Compound  Space group  System  Functional  Result  experimental value
ordered Cd0.25Zn0.75O  Cm  (001) plane strained biaxially by +1.5%  DFT-PBE  cell parameter a 11.05 angstrom; unit-cell parameter b 6.852 angstrom; c 7.967 angstrom; density ρ 5.670 g/cm³; nearest-neighbor distance averaged over all atoms 2.037 angstrom; shortest bond length from Zn to its first coordination sphere 1.991 angstrom  -
CsCu2Br3  Cmcm  (001) plane strained biaxially by -2.4%  DFT-PBE  cell parameter a 10.41 angstrom; unit-cell parameter b 13.39 angstrom; c 5.442 angstrom; density ρ 4.375 g/cm³; nearest-neighbor distance averaged over all atoms 2.669 angstrom; shortest bond length from Cs to its first coordination sphere 3.688 angstrom  CsCu2Br3 (Cmcm): a = 9.871, b = 12.348, c = 5.813 Å (diffraction, on the paper's own axes)
cubic HfO2  -  at 3 GPa  DFT-r2SCAN  cell parameter a 5.016 angstrom; density ρ 11.08 g/cm³; nearest-neighbor distance averaged over all atoms 2.172 angstrom; shortest bond length from O to its first coordination sphere 2.172 angstrom; distance from oxygen to the furthest atom in its first coordination sphere 2.172 angstrom; relative volume change -1.050 %  HfO2 (cubic, Fm-3m) at ambient pressure: a = 5.11 Å, density = 10.43 g/cm³
Ru8RhNi7As8  Fm-3m  -  DFT-PBE  cell parameter a 11.34 angstrom  -
SmMn3FeSi  P6/mmm  -  DFT-PBE  cell parameter a 5.249 angstrom; c 7.583 angstrom  -
HfZr2NbO8  I-4  -  DFT-PBE  cell parameter a 5.102 angstrom; c 10.49 angstrom; density ρ 7.080 g/cm³; nearest-neighbor distance averaged over all atoms 2.032 angstrom; shortest bond length from Nb to its first coordination sphere 1.975 angstrom; distance from niobium to the furthest atom in its first coordination sphere 1.975 angstrom  -
Sr3YNiO6  R-3c  -  PBE+U  cell parameter a 9.836 angstrom; c 11.32 angstrom  -
Pt2Ni3Cu5  C2/m  +3% strain applied along the [100] axis  DFT-PBE  cell parameter a 4.604 angstrom; unit-cell parameter b 12.92 angstrom; c 4.511 angstrom; density ρ 11.68 g/cm³; nearest-neighbor distance averaged over all atoms 2.548 angstrom; shortest bond length from Ni to its first coordination sphere 2.547 angstrom  -
Rb2AgMnF6  Fm-3m  -1.6% uniaxial strain along [111]  DFT-PBEsol  cell parameter a 8.564 angstrom; density ρ 4.736 g/cm³; nearest-neighbor distance averaged over all atoms 2.192 angstrom; shortest bond length from Rb to its first coordination sphere 2.999 angstrom; distance from rubidium to the furthest atom in its first coordination sphere 3.056 angstrom; avg. transverse strain εT 0.593 %  -
ScYAl2O6  P-3m1  (0001) plane strained biaxially by -2%  DFT-PBE  cell parameter a 3.292 angstrom; c 11.80 angstrom; density ρ 4.256 g/cm³; nearest-neighbor distance averaged over all atoms 1.940 angstrom; shortest bond length from O to its first coordination sphere 1.868 angstrom; distance from oxygen to the furthest atom in its first coordination sphere 1.901 angstrom  -
InGa5As6  Cm  -  DFT-PBEsol  cell parameter a 7.022 angstrom; unit-cell parameter b 12.16 angstrom; c 7.022 angstrom; density ρ 5.362 g/cm³; nearest-neighbor distance averaged over all atoms 2.462 angstrom; β (conventional cell) 109.5 °  -
W2Ni  Fm-3m  -  DFT-PBEsol  cell parameter a 5.713 angstrom; density ρ 15.19 g/cm³; nearest-neighbor distance averaged over all atoms 2.474 angstrom  -